We ran r2SCAN on GePb5C2 in R3m and found that its formation energy is 0.75 eV per atom. When VCoSi in P-62m is calculated with AM05, the formation energy is -0.63 eV per atom. We ran WC on NbWC in P4/nmm (remark: doubtful: it includes the strain energy of another functional's geometry) and found that its formation energy is -0.41 eV per atom. When La2ScAg3 in P4/mmm is calculated with mBEEF, the formation energy is -0.34 eV per atom. When Ti2PdAl3 in R-3m is calculated with PET-OMat-S (machine-learned potential), the formation energy is -0.57 eV per atom. When Hf3TaC4 in I4/mmm is calculated with BEEF-vdW, the formation energy is -0.94 eV per atom. When Ag2In2TeSe3 in C2 is calculated with HSE06, the formation energy is -0.51 eV per atom. We ran r2SCAN+D3(BJ) on HfSiO4 in I41/amd and found that its formation energy is -3.49 eV per atom. In experiments on it, the formation enthalpy is -2050 kJ/mol (powder, 298 K, drop solution calorimetry). When TaW4Ru in Cmm2 is calculated with HSE06 (remark: doubtful: it includes the strain energy of another functional's geometry), the formation energy is 0.02 eV per atom. We ran r2SCAN on YTi2Mn3 in P4/mmm (remark: doubtful) and found that its formation energy is -0.08 eV per atom. We ran PET-OMAD-S (machine-learned potential) on Ti4PdInC2 in P-6m2 and found that its formation energy is -0.76 eV per atom. When LaPdAl in P-6m2 is calculated with HSE06, the formation energy is -0.85 eV per atom.